Computed values

Within r²SCAN, La2ScAlO6 [I4/m, tetragonal] (+3% isotropic strain within the (001) plane) is found to have a lattice parameter a of 5.690 Å, a lattice parameter c of 7.744 Å, a volumetric mass density of 5.905 g/cm^3, an average nearest-neighbor distance ⟨dNN⟩ of 2.048 Å, a shortest La–neighbor distance in the first coordination shell of 2.491 Å and a maximum first-shell bond length around lanthanum of 2.846 Å.
B27 titanium monosilicide was studied in PBE, where its lattice parameter a equals 6.538 Å, its lattice parameter b equals 3.650 Å, its lattice parameter c equals 5.011 Å, its volumetric mass density equals 4.219 g/cm^3, its average nearest-neighbor distance ⟨dNN⟩ equals 2.489 Å and its shortest Si–neighbor distance in the first coordination shell equals 2.410 Å. Experimentally, it has a = 6.55, b = 3.64, c = 4.99 Å (published cell of synthetic TiSi, on the paper's own axes) and a density of 4.24 g/cm³ (yeite, FeB type, single crystal, calculated from EBSD cell and empirical formula).
Within PBE, RbTlBi2O4 [C2, monoclinic] (ε_[100] = -2%, uniaxial) is found to have a lattice parameter a of 7.662 Å, a volumetric mass density of 6.798 g/cm^3, an average nearest-neighbor distance ⟨dNN⟩ of 2.270 Å, a shortest O–neighbor distance in the first coordination shell of 2.107 Å, a maximum first-shell bond length around oxygen of 2.312 Å and an avg. transverse strain εT of 1.003 %.
Within PBEsol, YSi2NbO8 [I-4, tetragonal] is found to have a lattice parameter a of 4.734 Å, a lattice parameter c of 10.60 Å, a volumetric mass density of 5.117 g/cm^3, an average nearest-neighbor distance ⟨dNN⟩ of 1.740 Å, a shortest Si–neighbor distance in the first coordination shell of 1.657 Å and a maximum first-shell bond length around silicon of 1.666 Å.
Within PBEsol, ordered Hf0.25Zr0.5Ti0.25O2 [P-42m, tetragonal] (ε_[001] = -1.5%, uniaxial) is found to have a lattice parameter a of 5.068 Å, a lattice parameter c of 4.958 Å, a volumetric mass density of 6.999 g/cm^3, an average nearest-neighbor distance ⟨dNN⟩ of 1.980 Å, a shortest Zr–neighbor distance in the first coordination shell of 2.104 Å and a maximum first-shell bond length around zirconium of 2.292 Å.
Within PBEsol, TeSO6 [R-3, rhombohedral] (at p = 1.5 GPa) is found to have a lattice parameter a of 4.634 Å, a lattice parameter c of 12.24 Å, a volumetric mass density of 5.596 g/cm^3, an average nearest-neighbor distance ⟨dNN⟩ of 1.700 Å, a shortest S–neighbor distance in the first coordination shell of 1.663 Å and a maximum first-shell bond length around sulfur of 1.663 Å.
Within PBEsol, CsPbBrCl2 perovskite [P4/mmm, tetragonal] (ε_[001] = +2.25%, uniaxial) is found to have a lattice parameter a of 5.604 Å, a lattice parameter c of 6.035 Å, a volumetric mass density of 4.301 g/cm^3, an average nearest-neighbor distance ⟨dNN⟩ of 3.077 Å, a shortest Cs–neighbor distance in the first coordination shell of 3.963 Å and a maximum first-shell bond length around cesium of 4.118 Å.
Mg3Be3Zn2S8 [C2/m, monoclinic] was studied in PBE, where its lattice parameter a equals 24.80 Å, its lattice parameter b equals 3.476 Å, its lattice parameter c equals 6.610 Å, its volumetric mass density equals 2.887 g/cm^3, its average nearest-neighbor distance ⟨dNN⟩ equals 2.266 Å and its β (conventional cell) equals 100.3 °.
Within PBE, ordered CuIn0.5Al0.5O2 [Imm2, orthorhombic] (+1% isotropic strain within the (100) plane) is found to have a lattice parameter a of 3.076 Å, a lattice parameter b of 23.25 Å, a lattice parameter c of 5.538 Å, a volumetric mass density of 5.584 g/cm^3, an average nearest-neighbor distance ⟨dNN⟩ of 1.926 Å and a shortest Al–neighbor distance in the first coordination shell of 1.941 Å.
Within PBEsol, WMoO6 [Pmm2] is found to have a lattice parameter a of 3.770 Å, a lattice parameter b of 7.498 Å, a lattice parameter c of 3.945 Å, a volumetric mass density of 5.597 g/cm^3 and an average nearest-neighbor distance ⟨dNN⟩ of 1.820 Å.
ordered MoS1.5Se0.5 [P3m1, trigonal] (ε_[1-100] = -3%, uniaxial) was studied in PBE+D3(BJ), where its lattice parameter a equals 3.115 Å, its lattice parameter c equals 12.29 Å, its volumetric mass density equals 5.793 g/cm^3, its average nearest-neighbor distance ⟨dNN⟩ equals 2.399 Å, its shortest S–neighbor distance in the first coordination shell equals 2.375 Å and its maximum first-shell bond length around sulfur equals 2.408 Å.
Within PBEsol, ordered Si0.5Ge0.5 [Imm2, orthorhombic] (ε_[100] = +0.8%, uniaxial) is found to have a lattice parameter a of 3.953 Å, a lattice parameter b of 3.923 Å, a lattice parameter c of 27.54 Å, a volumetric mass density of 3.915 g/cm^3, an average nearest-neighbor distance ⟨dNN⟩ of 2.394 Å and a shortest Ge–neighbor distance in the first coordination shell of 2.395 Å.